DFT results

* AgGaS2 (P3m1), +3% [11-20] uniaxial strain: SCAN+rVV10 V/N 19 Å³/atom [lab value: unstrained AgGaS2 (I-42d): volume 21.30 Å³/atom (diffraction)]
* NbMo (C2/m): HSE06 near-Fermi-level density of states (DOS, window half-width ≈ 0.2 eV) 0.508 states/eV per atom
* Cd5BeS3Se3 (P3m1): PBEsol V/N 25 Å³/atom
* Si2C3 (Imma): HSE06+D3(BJ) calculated band gap 0.0 eV
* Cu3PS4 (P-43m): r²SCAN (remark: doubtful: so small a gap may close between the k-points) calculated band gap 0.1 eV
* NaLuCo4O8 (F-43m): CHGNet 0.3.0 (machine-learned potential) GH 27.32 GPa, polycrystalline Young's modulus (Hill) 76.32 GPa, stiffness matrix element C11 139.8 GPa, stiffness matrix element C12 114.7 GPa, stiffness matrix element C44 45.68 GPa, VRH Poisson's ratio 0.397
* NaLaIn2I6 (R3), -1.5% [0001] uniaxial strain: PBEsol reciprocal of the direction-averaged inverse hole effective mass 1.181 m_0, strain energy 0.254 meV/atom, stress along the uniaxial loading direction (positive for tension) -0.101 GPa
* orthorhombic Ta3N5, +1.5% [001] uniaxial strain: PBEsol effective mass of electrons 0.38 m_0
* GeBr3 (R-3): mTASK calculated band gap 4.0 eV
* 1T-NbS2, pressure: 1.5 GPa: GFN1-xTB (tight binding) near-Fermi-level density of states (DOS, window half-width ≈ 0.2 eV) 1.077 states/eV per atom, mean carrier speed at the Fermi energy 2.173 10⁵ m/s
* Ca3Bi3As2PS3 (Cm): HSE06 density ρ 5.571 g cm⁻³, avg. NN distance rNN 2.784 Å, a 7.138 Å, unit-cell parameter b 12.37 Å, length of lattice vector c 7.316 Å, angle between the a and c axes of the conventional cell 109.0 °
* ordered Al0.5Ga0.5Te (Cm): r²SCAN+D3(BJ) (remark: doubtful) effective mass of electrons 0.28 m_0
* Fe2Au5Si (Pbam): PBEsol (remark: not the ground state) near-Fermi-level density of states (DOS, window half-width ≈ 0.4 eV) 0.892 states/eV per atom, spin polarisation near the Fermi level -65.07 %, GH 20.29 GPa, polycrystalline Young's modulus (Hill) 58.40 GPa, max. atomic spin moment ms 2.924 μ_B, VRH Poisson's ratio 0.439
* IrSeBr (Pmmn), pressure: 2 GPa: HSE06+D3(BJ) V/N 21 Å³/atom
* 3R-InSe, +2.4% (10-10) biaxial strain, out-of-plane dimension fixed: MACE-MPA-0+D3(BJ) (machine-learned potential) strain energy 6.074 meV/atom, average in-plane stress (tensile positive) 1.248 GPa
* Sr2Pd3ZnGe4 (P-4m2): BEEF-vdW near-Fermi-level density of states (DOS, window half-width ≈ 0.2 eV) 0.452 states/eV per atom
* HfSiO4 (Cmmm): HSE06 calculated lowest direct band-gap energy E_dir 3.562 eV
* RhAl5Ir3 (Imm2): EV93 near-Fermi-level density of states (DOS, window half-width ≈ 0.2 eV) 0.411 states/eV per atom
* CoIrPt4Al8 (C2/m), -2.4% (010) biaxial strain, out-of-plane dimension fixed: r²SCAN+rVV10 near-Fermi-level density of states (DOS, window half-width ≈ 0.4 eV) 0.160 states/eV per atom
* In2AlGa5P6As2 (Pm), lattice fixed to that of In2AlGa5P6Sb2: PBEsol0 calculated band gap 1.9 eV
* CsScMnI6 (P312), ε_biax = +3% in the (0001) plane: WC net magnetization 0.6 μB per atom
* pyrochlore Y2Mo2O7, pressure: 5 GPa: HSE06 net magnetization 0.4 μB per atom
* Li4Pb2S5O (Cm): mBJ reciprocal of the direction-averaged inverse hole effective mass 1.581 m_0
* LiCd2GaSe3S (Cc): PET-OMat-S+D3(BJ) (machine-learned potential) transverse acoustic velocity vT in polycrystalline form 1.775 km/s, elastic-constant Debye temperature TD 203.8 K
* C3H6O (P21/c), at 3 GPa: r²SCAN+rVV10 calculated lowest direct band-gap energy E_dir 3.880 eV
* RbV2S2O (P4/mmm): HSE06 near-Fermi-level density of states (DOS, window half-width ≈ 0.4 eV) 0.148 states/eV per atom, max. atomic spin moment ms 1.840 μ_B
* rhodochrosite (MnCO3) (R-3c), +2% uniaxial strain along [0001]: PBEsol effective mass of electrons 1.49 m_0
* Sc3SiS2 (Immm), ε_biax = -0.5% in the (001) plane: LDA calculated band gap 0.0 eV
* MgHg3Se3Te (Amm2): PET-OMat-S (machine-learned potential) GH 13.85 GPa, polycrystalline Young's modulus (Hill) 37.13 GPa, VRH Poisson's ratio 0.341, vL (polycrystal) 2.955 km/s, transverse acoustic velocity vT in polycrystalline form 1.453 km/s, elastic-constant Debye temperature TD 154.1 K
* Hg2PbSiP4 (I-4): SG4 stiffness matrix element C44 40.79 GPa, VRH Poisson's ratio 0.311, vL (polycrystal) 4.036 km/s, transverse acoustic velocity vT in polycrystalline form 2.114 km/s, elastic-constant Debye temperature TD 246.0 K
* LaZn3Al (I4mm): PBEsol V/N 19 Å³/atom
* MnCoGe (P63/mmc): PBEsol net magnetization 1.0 μB per atom [lab value: saturation moment per atom 0.9 μB (Ni2In type)]